GGA-PBEsol predicts that a (11-20)-oriented Pb2CGe surface (R3m, no. 160) (thickness t = 6.1 Å) has a density of states within about 0.2 eV of the Fermi energy of 0.323 states/eV per atom.
r²SCAN gives a neutral N vacancy in Mg2Sc6N (Fm-3m) (36-atom cell) a density of states within about 0.4 eV of the Fermi energy of 1.087 states/eV per atom.
r²SCAN+SOC predicts that a (110)-oriented BeGeN2 surface (I-42d, no. 122) (thickness t = 4.4 Å) has a calculated band gap of 1.5 eV. In experiments on bulk BeGeN2 (Pmc21), the band gap is 4.9 eV (powder, diffuse reflectance).
HISS predicts that Ru substituting for Nb in NbCo2 (Fd-3m) (1 in 8) (remark: doubtful: the cells may be in different spin or electronic states, so their differences needn't come from the stated change) has a density of states within about 0.4 eV of the Fermi energy of 0.361 states/eV per atom and a total magnetization of the cell of 35.54 Bohr magnetons.
r²SCAN+D3(BJ)+SOC gives a sheet of Sn2PtS6 (C2/m) (2 layers) an ionization energy of 6.6 eV.
HISS predicts that an iridium substitutional on tantalum (Ir_Ta) in B-Ta2O5 (C2/c, no. 15) (Ir doping level: 25%) has a calculated energy separation between the highest filled and lowest empty states of 1.933 eV, a total magnetization of the cell of 2 Bohr magnetons and a maximum local spin moment of 1.032 Bohr magnetons.
PET-OMAD-S (machine-learned potential) gives HfTiW2As4 (Cm, no. 8) a K_0 of 147 GPa.
GGA-PBEsol gives Li3Ag6Au2 (C2/m) a density of states within about 0.4 eV of the Fermi energy of 0.265 states/eV per atom and an E_mix (ref. Li3Au8 and Li3Ag8, both C2/m) of -22.73 meV atom⁻¹.
GGA-PBEsol gives In2Ga2Al3N7 (R3m, no. 160) a K_0 of 173 GPa.
MS-PBEl predicts that a bismuth substitutional on tellurium (Bi_Te) in Sc2Se2Te (Immm, no. 71) (sublattice concentration 1/9) has a total magnetization of the cell of 1 Bohr magnetons and a maximum local spin moment of 0.320 Bohr magnetons.
GGA-PBEsol gives an antimony substitutional on selenium (Sb_Se) in KBiSeTe (R3m, no. 160) (sublattice concentration 1/7) an energy of substitution of 2.2 eV.
HSE12s predicts that a (11-20)-oriented Rh2Sn3 surface (P63/mmc, no. 194) (thickness t = 4.2 Å) has a density of states within about 0.2 eV of the Fermi energy of 0.707 states/eV per atom.
MACE-MPA-0 (machine-learned potential) predicts that a neutral Sb vacancy (site 2 of 4) in Al3PSb2 (Pm) (48-atom cell, from the pure elements) has a defect formation energy of 2.6 eV.
r²SCAN gives Pb3S2Br2 (C2/m, no. 12) a formation energy from the elements of -0.9 eV atom⁻¹.
PET-MAD-S 1.6+D3(BJ) (machine-learned potential) predicts that a (10-10)-oriented Cs3ClBr2 surface (P-3m1, no. 164) (thickness t = 17.4 Å) has a surface energy γ of 0.3 J m-2.
HSE gives a silicon substitutional on carbon (Si_C) (next to 1 Hf and 5 Ti) in Hf2Ti3C4 (C2/m, no. 12) (sublattice concentration 1/12) an energy of substitution of 3.1 eV.